Simulation summary

As measured, unstrained PbTiO3 (P4mm) has a volume of 12.63 Å³/atom (diffraction). Calculations on macedonite (PbTiO$_{3}$) (uniaxial strain ε = +1.6% along [110]) with AM05 (remark: doubtful: it relaxed to a cell whose proportions differ from the given one's by over 8%) yield a cell volume per atom of 13.1 Å³/atom.
Calculations on orthorhombic ordered W$_{0.25}$Mo$_{0.75}$Se$_{2}$ [Pmm2] with rev-vdW-DF2 yield a cell volume per atom of 20.5 Å³/atom.
Calculations on TaNbRu2 [P4/mmm] (+1.5% biaxial strain in the (001) plane) with PBEsol yield a cell volume per atom of 15.7 Å³/atom.
With PET-OMAD-S+D3(BJ) (machine-learned potential), we obtain for monoclinic Li$_{2}$GaAlO$_{4}$ [C2/m] ((010) biaxial strain, ε = -3%) a cell volume per atom of 7.8 Å³/atom.
Calculations on orthorhombic TaTiN$_{2}$ [Imm2] with PET-OMat-S (machine-learned potential) yield a cell volume per atom of 10.4 Å³/atom.
With LDA, we obtain for rhombohedral In$_{2}$NP [R3m] a cell volume per atom of 19.8 Å³/atom.
Experimentally, unstrained CuO2 (Fmmm) has a volume of 18.93 Å³/atom (diffraction). Calculations on cubic CuO$_{2}$ [Fd$\bar{3}$m] ((001) biaxial strain, ε = +1%) with SevenNet-l3i5 (machine-learned potential) yield a cell volume per atom of 11.7 Å³/atom.
With PBEsol, we obtain for cubic Laves phase LaAl$_{2}$ a cell volume per atom of 21.8 Å³/atom.
Calculations on monoclinic AgNi$_{2}$Al$_{3}$ [P2/m] with PET-OMat-S (machine-learned potential) yield a cell volume per atom of 13.7 Å³/atom.
When AgBiSe2 (R-3m) is measured, the volume is 24.77 Å³/atom (diffraction). Calculations on beta-AgBiSe$_{2}$ with PET-OMat-S (machine-learned potential) yield a cell volume per atom of 25.2 Å³/atom.
When AgCl (Fm-3m) is measured, the volume is 21.33 Å³/atom (diffraction). With r2SCAN+D3(BJ), we obtain for rock-salt AgCl [Fm$\bar{3}$m] a cell volume per atom of 20.8 Å³/atom.
Calculations on monoclinic Mo$_{12}$Pt$_{2}$AgAl [P2/m] with PBE yield a cell volume per atom of 15.7 Å³/atom.
Calculations on Sc2AlN3 [Immm] (-3% biaxial strain in the (001) plane) with PBEsol yield a cell volume per atom of 9.9 Å³/atom.
With PBE+D3(BJ), we obtain for trigonal Mn$_{2}$Sb$_{2}$Te$_{5}$ [P$\bar{3}$m1] (uniaxial strain ε = +1.5% along [11$\bar{2}$0]) a cell volume per atom of 27.7 Å³/atom.
In experiments on SiO2 (P6222), the volume is 13.23 Å³/atom (diffraction). With PBE, we obtain for high quartz (SiO$_{2}$) a cell volume per atom of 14.0 Å³/atom.
Experiment gives unstrained MnZn (Pm-3m) a volume of 14.47 Å³/atom (diffraction). With PBE, we obtain for CsCl-type MnZn ((001) biaxial strain, ε = -2.4%) a cell volume per atom of 13.9 Å³/atom.
With MACE-MPA-0+D3(BJ) (machine-learned potential), we obtain for orthorhombic ordered Mg$_{0.25}$Zn$_{0.75}$O [Pmm2] ((001) biaxial strain, ε = -1.5%) a cell volume per atom of 12.0 Å³/atom.
Measurements on Se (P21/c) find a volume of 30.28 Å³/atom (diffraction). Calculations on orthorhombic Se [Pmma] with PBE+D3(BJ) yield a cell volume per atom of 22.3 Å³/atom.
With PBE, we obtain for SrGeN2 [P4/nmm] a cell volume per atom of 14.4 Å³/atom.
Calculations on cubic Sr$_{2}$MnBiO$_{6}$ [Fm$\bar{3}$m] with PBEsol yield a cell volume per atom of 13.1 Å³/atom.
With SevenNet-0 (machine-learned potential), we obtain for tetragonal CuMnSb [I$\bar{4}$m2] (uniaxial strain ε = +3% along [110]) a cell volume per atom of 19.1 Å³/atom.
Calculations on cubic LiPtIn$_{2}$ [Fm$\bar{3}$m] with vdW-DF yield a cell volume per atom of 19.4 Å³/atom.
With PBEsol, we obtain for orthorhombic MnFeCoNi [Pmm2] ((001) biaxial strain, ε = +1.6%) a cell volume per atom of 10.6 Å³/atom.
In experiments on TiAu2 (I4/mmm), the volume is 16.74 Å³/atom (diffraction). With PBEsol, we obtain for tetragonal TiAu$_{2}$ [I4/mmm] a cell volume per atom of 16.4 Å³/atom.